DFT results

Formula  Symmetry  Case  Functional  Result  experimental value
CaCuCl6  R-3, #148  -  DFT-PBEsol  volume per atom 22.4 Å3/atom  -
Zr2TiCo2Si3  Cmc21  +1% biaxial strain in the (001) plane  HISS  volume per atom 14.7 Å3/atom  -
Pb4H6Cl10Si4  P-1  -  PET-OMat-S+D3(BJ) (machine-learned potential)  formation enthalpy -0.53 eV atom⁻¹  -
MnAlB  C2/m, #12  biaxially strained by +1.2% in the (001) plane  DFT-r2SCAN  a-axis length 7.622 Å; lattice constant b 2.963 Å; c lattice constant 5.546 Å; density ρ 4.920 g/cm^3; average nearest-neighbor distance 1.984 Å; smallest first-neighbour distance of aluminum 2.170 Å  -
Ba3ZrTiRuO9  Amm2, #38  with the lattice vectors of Sr3ZrTiRuO9  DFT-HSE06  density of states N(E) averaged over approximately EF ± 0.4 eV 0.244 states/eV per atom  -
CoPt12Ni3  P4/mmm, #123  -  MACE-MPA-0 (machine-learned potential)  incompressibility 243 GPa  -
YHf2Al4  I4/mmm  +1.6% biaxial strain in the (001) plane  HSE12s  density of states N(E) averaged over approximately EF ± 0.2 eV 0.580 states/eV per atom  -
SnAu2InBi  P3m1, #156  -  DFT (LDA)  calculated energy gap 0.00 eV  -
Co5Cu2Ti7  P4/mmm, #123  -  DFT-PBEsol  formation enthalpy -0.31 eV atom⁻¹  -
Cs6RbKAg4P4  Cm  -  DFT-PBEsol  volume per atom 32.2 Å3/atom  -
Nb  Im-3m  -  DFT-PBEsol  volume per atom 17.5 Å3/atom  volume = 18.07 Å³/atom (diffraction)
LaCuCdAs2  P3m1  -  DFT-PBEsol  C11 140.7 GPa; C12 42.18 GPa; C13 36.89 GPa; C33 73.86 GPa; C44 -1.39 GPa  -